Calculations on NaLiCl2 (P4/mmm) with TPSS yield a hole mass (harmonic mean over directions) of 1.272 m_e, a shear modulus (Hill average) of 17.55 GPa, a Young's modulus (Hill average) of 43.24 GPa, an elastic constant C11 of 50.38 GPa and an elastic constant C12 of 17.23 GPa. Calculations on ordered Hf$_{0.5}$Ti$_{0.5}$O$_{2}$ (I4$_{1}$md, no. 109) (ε$_{biax}$ = +2.25% in the (001) plane, all other strains zero) with PBE yield a hole mass (harmonic mean over directions) of 3.756 m_e. With PBEsol+U, we obtain for Mg1 Ni1 O2 (P$\bar{3}$m1, no. 164) (remark: doubtful) a hole mass (harmonic mean over directions) of 1.364 m_e. With PBEsol, we obtain for Cu2 In1 O4 Sc1 (C2/m, no. 12) (remark: doubtful) a hole mass (harmonic mean over directions) of 3.954 m_e. With mBJ, we obtain for O6 Sn2 Ti1 Zr1 (P4/mmm, no. 123) a hole mass (harmonic mean over directions) of 0.443 m_e. Calculations on Al1 Ga5 P6 (Cm, no. 8) ((001) in-plane biaxial strain of +2%) with GLLB-SC yield a hole mass (harmonic mean over directions) of 0.267 m_e. With r2SCAN, we obtain for Li5AgO2S (P4/mmm) (-0.75% uniaxial strain along [100]) a hole mass (harmonic mean over directions) of 1.164 m_e. With GLLB-SC, we obtain for C2 Cs2 Pt1 (P$\bar{3}$m1, no. 164) ((10$\bar{1}$0) in-plane biaxial strain of -0.75%) (remark: doubtful) a hole mass (harmonic mean over directions) of 0.529 m_e. With PBE, we obtain for Pb3CdSe4 (C2/m) (-1.5% biaxial strain in the (100) plane) a hole mass (harmonic mean over directions) of 0.246 m_e, an energy relative to the unstrained cell of 2.876 meV/atom and a mean in-plane stress, positive in tension of -1.089 GPa. Calculations on Os1 Sb1 Se1 (P2$_{1}$/c, no. 14) with PBEsol (remark: doubtful) yield a hole mass (harmonic mean over directions) of 0.721 m_e. With PBE, we obtain for alpha-lithium aluminum oxide ((0001) in-plane biaxial strain of -0.75%) a hole mass (harmonic mean over directions) of 1.727 m_e. Calculations on CsInO2 (P63/mmc) (at 4 GPa) with WC yield a hole mass (harmonic mean over directions) of 0.885 m_e. Calculations on orthorhombic zinc germanium nitride (Pna2$_{1}$, no. 33) ((001) in-plane biaxial strain of -1.5%) with PBEsol yield a hole mass (harmonic mean over directions) of 0.480 m_e, an energy relative to the unstrained cell of 7.066 meV/atom and a mean in-plane stress, positive in tension of -6.292 GPa. With PBE+D3, we obtain for Bi$_{2}$O$_{2}$Se (bismuth oxyselenide) (R$\bar{3}$m, no. 166) (remark: doubtful) a hole mass (harmonic mean over directions) of 0.821 m_e. As measured, Bi2O2Se (I4/mmm) has a hole mass of 2.41 m_e (single crystal, longitudinal, ARPES). Calculations on Na2 Nb1 O6 Ta1 (R$\bar{3}$, no. 148) (-3% [0001] uniaxial strain) with LDA (remark: doubtful) yield a hole mass (harmonic mean over directions) of 3.876 m_e. Calculations on Al1 Ga1 P1 Sb1 (Pmm2, no. 25) with PBEsol (remark: doubtful: the gap is so narrow that the bands may be inverted) yield a hole mass (harmonic mean over directions) of 0.152 m_e.